Simulation summary

At the MACE-MPA-0 (machine-learned potential) level, cubic MnRh$_2$Ga (space group Fm$\bar{3}$m) shows a longitudinal speed of sound in a polycrystal of 5.513 km/s, a transverse speed of sound in a polycrystal of 2.844 km/s and an elastic Debye temperature of 393.4 K.
According to DFT (PBEsol), cubic MgCo$_2$ (space group Fd$\bar{3}$m) has a bulk modulus of 138 GPa.
According to BEEF-vdW, cubic ZnCu$_7$ (space group Fm$\bar{3}$m) has a volume of 12.6 Å³/atom.
According to DFT (PBEsol), cubic Ca$_6$AlSnO$_2$ (space group Fm$\bar{3}$m) ((001) in-plane biaxial strain of -1.5%) has a density of states within about 0.2 eV of the Fermi level of 0.567 states/eV per atom, an energy relative to the unstrained cell of 3.070 meV/atom and a mean in-plane stress, positive in tension of -1.488 GPa.
According to HSE06+D3, orthorhombic SbNS$_2$Cl$_6$ (space group Immm) (under 6 GPa) has a theoretical band gap of 2.20 eV.
According to DFT-LDA, CrCoFe6 (space group I4/mmm) (remark: doubtful) has an energy of formation of 0.03 eV/atom.
According to DFT (PBEsol), Ga2AlB2N5 (space group Imm2) (+3.6% shear strain between [010] and [001]) (remark: doubtful) has a mean electron mass of 0.42 m_e.
At the DFT (r2SCAN) level, MgZnSSe (space group P63mc) shows an onset of strong absorption (10 per μm) of 3.714 eV, a reflectance at 589 nm of 17.05 %, a refractive index at 589 nm of 2.406, an extinction coefficient at 589 nm of 0.000, a refractive index at 193 nm of 2.691 and an extinction coefficient at 193 nm of 1.515.
At the optPBE-vdW level, monoclinic Ni$_3$Al$_5$ (space group C2/m) shows an energy of formation of -0.42 eV/atom.
According to hybrid DFT (HSE06), rhombohedral Ga$_3$AlBSb$_5$ (space group R3m) has a density of states within about 0.2 eV of the Fermi level of 0.024 states/eV per atom.
According to EAM (force field), orthorhombic TiMoNi$_2$Al$_4$ (space group Pmm2) (remark: doubtful: it relaxed to a cell whose proportions differ from the given one's by over 8%; without LO-TO splitting) has a top optical phonon of 281 cm-1.
According to DFT (PBEsol), In2Ti2O7 (space group C2/m) (+2% biaxial strain in the (001) plane) has a volume of 13.9 Å³/atom.
At the DFT (r2SCAN) level, trigonal Co$_6$CAs$_2$ (space group P$\bar{3}$1m) (under 10 GPa) shows a net moment of 0.69 μB/atom.
At the DFT (PBEsol) level, triclinic CsB$_3$S$_5$ (space group P1) (-1.5% strain applied along the [100] axis) shows a volume of 22.9 Å³/atom.
According to DFT (r2SCAN), rhombohedral CuHfNS (space group R$\bar{3}$m) has a lattice constant a of 3.626 Å, a lattice constant c of 29.36 Å, a density of 8.587 g/cm³ and a mean distance to the nearest neighbour of 2.227 Å.
At the BLYP level, trigonal NaInHfF$_6$ (space group P312) ((10$\bar{1}$0) in-plane biaxial strain of +2%) shows a hole mass (harmonic mean over directions) of 1.642 m_e, an energy relative to the unstrained cell of 1.394 meV/atom and a mean in-plane stress, positive in tension of 0.531 GPa.
According to DFT (PBEsol), hexagonal HfMnGaC (space group P$\bar{6}$m2) (ferromagnetic) has a density of states within about 0.2 eV of the Fermi level of 0.590 states/eV per atom, a spin polarisation near the Fermi level of -22.88 % and a largest spin moment on one atom of 1.369 μB.
At the PET-MAD-S 1.6 (machine-learned potential) level, rhombohedral AsSb$_2$S$_4$ (space group R$\bar{3}$m) (remark: doubtful: it includes the strain energy of another functional's geometry) shows an energy of formation of -0.06 eV/atom.
At the DFT (PBEsol) level, TiPdNi4 (space group F-43m) (-2.4% uniaxial strain along [001]) shows a density of states within about 0.2 eV of the Fermi level of 1.053 states/eV per atom, an energy relative to the unstrained cell of 5.518 meV/atom and a uniaxial stress, positive in tension of -6.199 GPa.
According to DFT (r2SCAN), tetragonal ScPd$_6$Sb (space group P4/mmm) (+2.4% biaxial (100) strain at constant perpendicular cell length) (remark: doubtful) has an energy relative to the unstrained cell of 19.54 meV/atom.
According to vdW-DF3-opt2, rhombohedral CaZrN$_2$ (space group R$\bar{3}$m) has a theoretical smallest direct gap of 1.029 eV.
At the hybrid DFT (HSE06) level, Cd2Zn3Se5 (space group I-4m2) (+2.4% biaxial strain in the (001) plane) shows a lattice constant a of 4.238 Å, a lattice constant c of 28.74 Å, a density of 5.249 g/cm³, a mean distance to the nearest neighbour of 2.547 Å, a shortest distance from Zn to its first shell of neighbours of 2.502 Å and a longest distance from Zn to its first shell of neighbours of 2.506 Å.
According to r²SCAN+rVV10, orthorhombic TaMoCo$_3$Ni$_3$ (space group Amm2) (remark: doubtful: it includes the strain energy of another functional's geometry) has an energy of formation of -0.08 eV/atom.
At the BEEF-vdW level, YCoGa5 (space group P4/mmm) shows a theoretical band gap of 0.00 eV. As measured, YCoGa5 (P4/mmm) has a band gap of 0 eV (a metal, no gap).
At the DFT-LDA level, monoclinic Si$_4$H$_8$N$_2$S$_2$ (space group C2/c) ((100) in-plane biaxial strain of -2%) shows a hole mass (harmonic mean over directions) of 3.953 m_e.
At the DFT (PBEsol) level, monoclinic LuGa$_3$C$_3$ (space group Cc) shows a volume of 13.0 Å³/atom.
According to DFT (r2SCAN), monoclinic HfZrB (space group P2/m) (+1.6% biaxial (001) strain at constant perpendicular cell length) has a mean distance to the nearest neighbour of 2.495 Å, a shortest distance from Zr to its first shell of neighbours of 2.534 Å and a longest distance from Zr to its first shell of neighbours of 3.304 Å.
According to DFT (r2SCAN), monoclinic Rb$_2$TeBr$_2$Cl$_2$I$_2$ (space group C2/m) (-4.5% strain applied along the [010] axis) has a hole mass (harmonic mean over directions) of 1.245 m_e, an energy relative to the unstrained cell of 2.667 meV/atom and a uniaxial stress, positive in tension of -0.436 GPa.
At the PET-OMat-S (machine-learned potential) level, BaSrZn6In (space group P-3m1) (P-3m1 order with 100% unlike pairs) shows a volume of 23.0 Å³/atom.
According to DFT (r2SCAN), Sr2FeNbO6 (space group C2/m) (+2.4% uniaxial strain along [010]) (remark: not the ground state) has a volume of 12.7 Å³/atom.
According to hybrid DFT (HSE06), rhombohedral La$_2$PtNi$_3$ (space group R$\bar{3}$m) has a density of states within about 0.2 eV of the Fermi level of 0.382 states/eV per atom, a shear modulus (Hill average) of 34.75 GPa, a Young's modulus (Hill average) of 94.82 GPa, an elastic constant C11 of 168.0 GPa, an elastic constant C12 of 92.21 GPa and an elastic constant C13 of 91.53 GPa.
At the r²SCAN+D3(BJ) level, orthorhombic ZrS$_5$ (space group Cmcm) shows an energy of formation of -0.87 eV/atom.